{"formula": "tetragonal FePTa4", "sg": "P4/mcc", "xc": "LDA", "589 nm reflectivity [%]": 52.25, "real refractive index (589 nm)": 4.110, "k at 589 nm": 2.884, "real refractive index (193 nm)": 2.172, "k at 193 nm": 2.292}
{"formula": "CsCrSe2", "sg": "R-3m", "xc": "HSE06", "largest on-site spin moment [μ_B]": 3.190}
{"formula": "trigonal AsLu2Te", "sg": "P-3m1", "xc": "HISS+SOC", "density of states within about 0.4 eV of the Fermi energy [states/eV per atom]": 0.320}
{"formula": "6H-zinc sulfide", "case": "+1.5% uniaxial strain parallel to [11-20]", "measured": "unstrained ZnS (6H, P63mc): band gap 3.84 eV", "xc": "MN12-SX", "computed smallest direct gap [eV]": 3.076}
{"formula": "Y3PdNiCuGa3", "sg": "P-6", "xc": "r2SCAN", "density of states within about 0.2 eV of the Fermi energy [states/eV per atom]": 0.680}
{"formula": "hexagonal CoLa6Sn2", "sg": "P-62m", "xc": "PET-OMat-S (machine-learned potential)", "minimum optical phonon frequency ω_min at the Γ point (imaginary modes negative) [cm⁻¹]": 36.63}
{"formula": "cubic GeMg4O8Si", "sg": "F-43m", "case": "(001) biaxial strain, ε = +1.5%", "xc": "PBEsol", "E(ε) − E(0) [meV atom⁻¹]": 4.095, "half-trace of the in-plane stress tensor (compression negative) [GPa]": 4.609}
{"formula": "orthorhombic LiGaS2 (lithium thiogallate)", "sg": "Amm2", "measured": "LiGaS2 (Pna21): volume 20.01 Å³/atom (diffraction)", "xc": "PBEsol", "average volume per atom [Å3/atom]": 20}
{"formula": "orthorhombic AgHgIS", "sg": "Pmma", "xc": "WC", "electron effective mass m* [m0]": 0.24}
{"formula": "WAs4", "sg": "C2/c", "xc": "HSE06", "density of states within about 0.2 eV of the Fermi energy [states/eV per atom]": 0.104}
{"formula": "tetragonal AgAuCu2", "sg": "I-4m2", "xc": "EAM (force field)", "second-order elastic constant C44 [GPa]": 51.00, "Poisson's ratio ν_H in the Hill approximation": 0.396}
{"formula": "Ta2Zn3Al3", "sg": "Pmmm", "xc": "r2SCAN", "E_f [eV atom⁻¹]": -0.2}
{"formula": "rhombohedral Co2Ga4Sc", "sg": "R-3m", "xc": "PBEsol", "remark": "without LO-TO splitting", "top zone-centre optical mode [cm⁻¹]": 299}
{"formula": "hexagonal TaTi5", "sg": "P6/mmm", "xc": "PBEsol", "density of states within about 0.2 eV of the Fermi energy [states/eV per atom]": 1.145}
{"formula": "orthorhombic Pb4SSe2Te", "sg": "Fmmm", "xc": "HSE06", "strong optical absorption onset E_onset at 10 μm⁻¹ [eV]": 1.788, "589 nm reflectivity [%]": 51.68, "real refractive index (589 nm)": 5.780, "real refractive index (193 nm)": 0.824, "k at 193 nm": 1.450}
{"formula": "orthorhombic Hg6Mg2Sr", "sg": "Immm", "case": "(001) biaxial strain, ε = +2.4%", "xc": "PET-OMAD-S (machine-learned potential)", "remark": "doubtful: it relaxed to a cell whose proportions differ from the given one's by over 8%", "E(ε) − E(0) [meV atom⁻¹]": 3.900, "half-trace of the in-plane stress tensor (compression negative) [GPa]": 1.043}
{"formula": "tetragonal Co5Fe2Ni2Si", "sg": "P4/mmm", "xc": "PET-OMat-S (machine-learned potential)", "remark": "without LO-TO splitting", "top zone-centre optical mode [cm⁻¹]": 396}
{"formula": "orthorhombic CdMgS2", "sg": "Amm2", "xc": "PBEsol", "remark": "doubtful", "harmonic mean of the directional hole effective masses [m0]": 0.894}
{"formula": "cubic Cl6CsV", "sg": "F-43m", "xc": "PBEsol", "remark": "doubtful", "harmonic mean of the directional hole effective masses [m0]": 2.102}
{"formula": "tetragonal Au5Ti3", "sg": "P4/mmm", "case": "[001]–[100] shear strain: +1.5%", "xc": "PBEsol+DMFT", "maximum long-time d-shell magnetic moment in the paramagnetic phase [μ_B]": 0.434, "instantaneous d-shell moment (maximum over sites) [μ_B]": 1.699, "quasiparticle mass renormalization": 1.419}
{"formula": "trigonal CuF6GeRb", "sg": "P312", "xc": "PBEsol", "E_f [eV atom⁻¹]": -2.3}
{"formula": "monoclinic S3Sc4Te3", "sg": "Cm", "xc": "rev-vdW-DF2", "remark": "doubtful: the gap is so narrow that the bands may be inverted", "harmonic mean of the directional hole effective masses [m0]": 0.380}
{"formula": "tetragonal Cd4SnTe5", "sg": "I4/mmm", "xc": "rMGGAC", "computed band gap [eV]": 0.0}
{"formula": "hexagonal Mo3N5W2", "sg": "P-6m2", "xc": "PBEsol+DMFT", "maximum long-time d-shell magnetic moment in the paramagnetic phase [μ_B]": 0.133, "instantaneous d-shell moment (maximum over sites) [μ_B]": 1.719, "quasiparticle mass renormalization": 1.093}
{"formula": "cubic HfNi4Pt", "sg": "F-43m", "case": "[001]–[110] shear strain: +3.38%", "xc": "r2SCAN", "⟨d_NN⟩ [Å]": 2.468, "shortest Hf–neighbor distance in the first coordination shell [Å]": 2.743, "first-shell Hf bond distance (max.) [Å]": 2.943}
{"formula": "GaSb (gallium antimonide)", "xc": "LDA", "average volume per atom [Å3/atom]": 28}
{"formula": "Ru5Pt2Si2Ge2", "sg": "P3m1", "case": "at 20 GPa", "xc": "HSEsol", "computed band gap [eV]": 0.0}
{"formula": "Fe3Mo", "sg": "Pm-3n", "xc": "LAK", "remark": "doubtful", "E_f [eV atom⁻¹]": 0.3}
{"formula": "orthorhombic SeSn3Te2", "sg": "Immm", "xc": "PET-OMAD-S (machine-learned potential)", "average volume per atom [Å3/atom]": 29}
{"formula": "orthorhombic Au6Cu5", "sg": "Immm", "xc": "EAM (force field)", "Voigt–Reuss–Hill shear modulus [GPa]": 25.59, "modulus of elasticity (Hill average) [GPa]": 72.08, "Poisson's ratio ν_H in the Hill approximation": 0.408, "v_L (polycrystal) [km/s]": 3.300, "speed of sound (shear waves, polycrystal) [km/s]": 1.300, "elastic-constant Debye temperature T_D [K]": 178.1}
{"formula": "triclinic C6H8Al2O4", "sg": "P-1", "case": "+2% uniaxial strain parallel to [001]", "xc": "HSE06+D3(BJ)", "computed band gap [eV]": 3.7}
{"formula": "monoclinic CuLa4PdSn8", "sg": "Cm", "xc": "HSE06", "remark": "doubtful: it includes the strain energy of another functional's geometry", "E_f [eV atom⁻¹]": -0.8}